Within DFT (PBEsol), Sr2HfRuO6 (I4/m) (-1% biaxial strain in the (100) plane) is found to have a lattice constant c of 7.960 Å, a density of 7.298 g/cm³, a mean distance to the nearest neighbour of 2.098 Å, a shortest distance from Hf to its first shell of neighbours of 2.024 Å, a longest distance from Hf to its first shell of neighbours of 2.044 Å and a strain normal to the (100) plane of 0.889 %.

Within DFT (r2SCAN), 33R-CSi (R3m) (-1.5% uniaxial strain along [11-20]) is found to have a lattice constant c of 83.15 Å, a density of 3.261 g/cm³, a mean distance to the nearest neighbour of 1.872 Å, a shortest distance from C to its first shell of neighbours of 1.871 Å, a longest distance from C to its first shell of neighbours of 1.892 Å and a mean transverse strain of 0.199 %. In the lab, unstrained CSi (33R, R3m) shows a = 3.073, c = 82.96 Å. In the lab, unstrained CSi (α (hexagonal), P63mc) shows a density of 3.21 g/cm³.

Within DFT (PBE), chalcopyrite AgAlSe2 (-3% biaxial strain in the (100) plane) is found to have a lattice constant c of 10.79 Å, a density of 4.927 g/cm³, a mean distance to the nearest neighbour of 2.471 Å, a shortest distance from Ag to its first shell of neighbours of 2.660 Å, a longest distance from Ag to its first shell of neighbours of 2.667 Å and a strain normal to the (100) plane of 3.786 %. As measured, unstrained AgAlSe2 (chalcopyrite, I-42d) has a = 5.968, c = 10.77 Å (298 K) and a density of 5.07 g/cm³ (X-ray).

tetragonal O6Pb2TiZr (P4mm) (+2% uniaxial strain along [100]) was studied in DFT (PBE), where its lattice constant c equals 8.645 Å, its density equals 7.616 g/cm³, its mean distance to the nearest neighbour equals 2.077 Å, its shortest distance from Zr to its first shell of neighbours equals 1.959 Å, its longest distance from Zr to its first shell of neighbours equals 2.095 Å and its mean transverse strain equals -1.356 %.

wurtzite GaP (-1% biaxial strain in the (10-10) plane) was studied in DFT (PBEsol), where its lattice constant c equals 6.252 Å, its density equals 4.228 g/cm³, its mean distance to the nearest neighbour equals 2.339 Å, its shortest distance from Ga to its first shell of neighbours equals 2.339 Å, its longest distance from Ga to its first shell of neighbours equals 2.347 Å and its strain normal to the (10-10) plane equals 0.569 %. When GaP (P63mc) is measured, a = 3.839, c = 6.34 Å (nanostructure, powder X-ray diffraction). When unstrained GaP (zincblende, F-43m) is measured, the density is 4.13 g/cm³ (300 K).

rhombohedral CuO2Ti (R-3m) (+3% biaxial strain in the (0001) plane) was studied in DFT (PBEsol), where its lattice constant c equals 17.57 Å, its density equals 5.215 g/cm³, its mean distance to the nearest neighbour equals 1.897 Å, its shortest distance from O to its first shell of neighbours equals 1.849 Å, its longest distance from O to its first shell of neighbours equals 2.041 Å and its strain normal to the (0001) plane equals -1.772 %.

trigonal Au2BiO4Sc (P-3m1) was studied in DFT (r2SCAN) (remark: doubtful), where its lattice constant c equals 12.46 Å.

Within DFT (r2SCAN), hexagonal Co2In9K (P6/mmm) (-3% biaxial strain in the (10-10) plane) is found to have a lattice constant c of 4.107 Å, a density of 7.314 g/cm³, a mean distance to the nearest neighbour of 2.753 Å, a shortest distance from K to its first shell of neighbours of 3.704 Å, a longest distance from K to its first shell of neighbours of 4.416 Å and a strain normal to the (10-10) plane of 2.073 %. In the lab, unstrained Co2In9K (P6/mmm) shows a = 8.791, c = 4.236 Å (293 K, diffraction).

trigonal CsLi3S2 (P-3m1) was studied in DFT (r2SCAN) (remark: doubtful), where its lattice constant c equals 6.369 Å.

Within DFT (PBE), tetragonal BaF4Sr (P4/mmm) (+1% biaxial strain in the (100) plane) is found to have a lattice constant c of 6.168 Å, a density of 4.423 g/cm³, a mean distance to the nearest neighbour of 2.600 Å, a shortest distance from Ba to its first shell of neighbours of 2.680 Å, a longest distance from Ba to its first shell of neighbours of 2.702 Å and a strain normal to the (100) plane of -0.912 %.

rhombohedral BiNaS2 (R-3m) (+1% uniaxial strain along [11-20]) was studied in DFT (PBEsol), where its lattice constant c equals 20.11 Å, its density equals 5.215 g/cm³, its mean distance to the nearest neighbour equals 2.841 Å, its shortest distance from S to its first shell of neighbours equals 2.820 Å, its longest distance from S to its first shell of neighbours equals 2.916 Å and its mean transverse strain equals -0.287 %.

Within DFT (PBE), tetragonal Al2Ru (I4/mmm) (+1% uniaxial strain along [100]) is found to have a lattice constant c of 8.444 Å, a density of 6.100 g/cm³, a mean distance to the nearest neighbour of 2.611 Å, a shortest distance from Ru to its first shell of neighbours of 2.611 Å, a longest distance from Ru to its first shell of neighbours of 3.182 Å and a mean transverse strain of -0.274 %. Experiment gives unstrained Al2Ru (Fddd) a density of 6.206 g/cm³ (X-ray).

trigonal Fe8MoW3 (P3m1) (+2% biaxial strain in the (10-10) plane) was studied in DFT (PBE) (remark: doubtful), where its lattice constant c equals 7.935 Å, its density equals 12.07 g/cm³, its mean distance to the nearest neighbour equals 2.442 Å, its shortest distance from Fe to its first shell of neighbours equals 2.269 Å, its longest distance from Fe to its first shell of neighbours equals 2.429 Å and its strain normal to the (10-10) plane equals -1.274 %.

Within DFT (PBEsol), YCuTe2 (P3m1) (+2.4% biaxial strain in the (10-10) plane) is found to have a lattice constant c of 6.944 Å, a density of 6.086 g/cm³, a mean distance to the nearest neighbour of 2.694 Å, a shortest distance from Cu to its first shell of neighbours of 2.572 Å, a longest distance from Cu to its first shell of neighbours of 2.622 Å and a strain normal to the (10-10) plane of -1.973 %.

Within DFT (r2SCAN), trigonal Ge7Si5 (P3m1) (-1.5% biaxial strain in the (10-10) plane) is found to have a lattice constant c of 19.14 Å, a density of 4.266 g/cm³, a mean distance to the nearest neighbour of 2.376 Å, a shortest distance from Si to its first shell of neighbours of 2.340 Å, a longest distance from Si to its first shell of neighbours of 2.397 Å and a strain normal to the (10-10) plane of 0.634 %.

Within DFT (PBE), trigonal MgMn5S3Se3 (P3m1) (+3% biaxial strain in the (10-10) plane) is found to have a lattice constant c of 20.53 Å, a density of 3.509 g/cm³, a mean distance to the nearest neighbour of 2.498 Å, a shortest distance from Mn to its first shell of neighbours of 2.440 Å, a longest distance from Mn to its first shell of neighbours of 2.617 Å and a strain normal to the (10-10) plane of -3.405 %.

tetragonal Br2CsIPb (P4/mmm) (+0.8% biaxial strain in the (100) plane) was studied in DFT (PBEsol), where its lattice constant c equals 6.333 Å, its density equals 4.724 g/cm³, its mean distance to the nearest neighbour equals 3.234 Å, its shortest distance from Pb to its first shell of neighbours equals 2.935 Å, its longest distance from Pb to its first shell of neighbours equals 3.167 Å and its strain normal to the (100) plane equals -0.199 %.

Within DFT (PBE), rorisite (CaFCl) (P4/nmm) (+2.4% biaxial strain in the (100) plane) is found to have a lattice constant c of 7.125 Å, a density of 2.867 g/cm³, a mean distance to the nearest neighbour of 2.560 Å, a shortest distance from F to its first shell of neighbours of 2.341 Å, a longest distance from F to its first shell of neighbours of 2.418 Å and a strain normal to the (100) plane of -1.580 %. In the lab, unstrained CaFCl (PbFCl type, P4/nmm) shows c = 6.84 Å.

Al7Te10 (R32) (-1% biaxial strain in the (10-10) plane) was studied in DFT (PBEsol), where its lattice constant c equals 17.71 Å, its density equals 4.604 g/cm³, its mean distance to the nearest neighbour equals 2.604 Å, its shortest distance from Al to its first shell of neighbours equals 2.557 Å, its longest distance from Al to its first shell of neighbours equals 2.674 Å and its strain normal to the (10-10) plane equals 0.608 %. In experiments on unstrained Al7Te10 (R32), a = 14.395, c = 17.932 Å (crystal structure determination).

Within DFT (PBE), rhombohedral Mg2O5Zn3 (R-3m) (+2% uniaxial strain along [11-20]) is found to have a lattice constant c of 37.12 Å, a density of 5.365 g/cm³, a mean distance to the nearest neighbour of 2.125 Å, a shortest distance from Mg to its first shell of neighbours of 2.109 Å, a longest distance from Mg to its first shell of neighbours of 2.163 Å and a mean transverse strain of -0.523 %.

Within DFT (PBEsol), tetragonal GaLaO4Sr (I4mm) (-1.5% biaxial strain in the (100) plane) is found to have a lattice constant c of 12.30 Å, a density of 6.608 g/cm³, a mean distance to the nearest neighbour of 2.080 Å, a shortest distance from O to its first shell of neighbours of 1.896 Å, a longest distance from O to its first shell of neighbours of 2.375 Å and a strain normal to the (100) plane of 1.277 %. Experimentally, unstrained GaLaO4Sr (K2NiF4 type, I4/mmm) has a density of 6.388 g/cm³.

rhombohedral AlIn2O6Sc (R3) (+3% uniaxial strain along [1-100]) was studied in DFT (PBEsol), where its lattice constant c equals 13.88 Å, its density equals 5.816 g/cm³, its mean distance to the nearest neighbour equals 1.987 Å, its shortest distance from In to its first shell of neighbours equals 2.107 Å, its longest distance from In to its first shell of neighbours equals 2.326 Å and its mean transverse strain equals -0.954 %.

Within DFT (PBEsol), tetragonal CoO6Ta2 (P42/mnm) (-0.75% uniaxial strain along [100]) is found to have a lattice constant c of 9.016 Å, a density of 8.453 g/cm³, a mean distance to the nearest neighbour of 1.990 Å, a shortest distance from O to its first shell of neighbours of 1.972 Å, a longest distance from O to its first shell of neighbours of 2.077 Å and a mean transverse strain of 0.285 %. Experiment gives unstrained CoO6Ta2 (trirutile, P42/mnm) a = 4.73, c = 9.16 Å.

Within DFT (r2SCAN), trigonal As5Ga6P (P3m1) (-2.4% biaxial strain in the (10-10) plane) is found to have a lattice constant c of 19.16 Å, a density of 5.293 g/cm³, a mean distance to the nearest neighbour of 2.396 Å, a shortest distance from As to its first shell of neighbours of 2.410 Å, a longest distance from As to its first shell of neighbours of 2.433 Å and a strain normal to the (10-10) plane of 1.347 %.